A (110) slab of zinc-blende boron phosphide in F4̄3m (film thickness 9.6 Å) was studied in HSE06, where its calculated smallest direct gap equals 2.347 eV. Experiment gives BP (F-43m) a smallest direct gap of 4.25 eV (film, photo- and electroreflectance).

Within r²SCAN+rVV10, Re1 S4 Ta1 in Pm is found to have a calculated smallest direct gap of 1.493 eV.

Within r²SCAN+rVV10, B1 lead sulphide is found to have a volume of 26 Å³/atom. In experiments on it, the volume is 25.98 Å³/atom (200 K, diffraction).

A (101̄0) slab of eta-MgZn₂ in P6₃/mmc (film thickness 8.9 Å) was studied in r2SCAN (remark: doubtful), where its density of states within about 0.2 eV of the Fermi level equals 0.283 states/eV per atom.

KNa3In2Al2 in P-4m2 was studied in PBEsol, where its volume equals 24 Å³/atom.

zinc-blende cadmium telluride in F4̄3m was studied in HSE06, where its calculated band gap equals 1.4 eV. In experiments on it, the band gap is 1.51 eV (single crystal, 300 K, optical absorption).

A (010) slab of tantalum(V) oxide in Pmmn (film thickness 19.5 Å) was studied in vdW-DF-C09 (remark: doubtful: it includes the strain energy of another functional's geometry), where its surface energy equals 1.0 J/m2.

Within r2SCAN, Hf1 N3 Ti1 Zr1 in Imm2 is found to have a formation energy of -1.9 eV/atom.

Nb1 O8 Ti2 W1 in Cm was studied in PET-MAD-S 1.6 (machine-learned potential), where its elastic Debye temperature equals 450.3 K.

Within SevenNet-l3i5 (machine-learned potential), Ge1 Mg5 in R32 is found to have a volume of 22 Å³/atom.

bcc tantalum metal was studied in r2SCAN, where its volume equals 18 Å³/atom. Experimentally, Ta (Im-3m) has a volume of 18.06 Å³/atom (diffraction).

Within PBE, a (112̄0) slab of Co1 Ni1 Pd1 in P3m1 (film thickness 3.9 Å) is found to have a work function of 4.6 eV.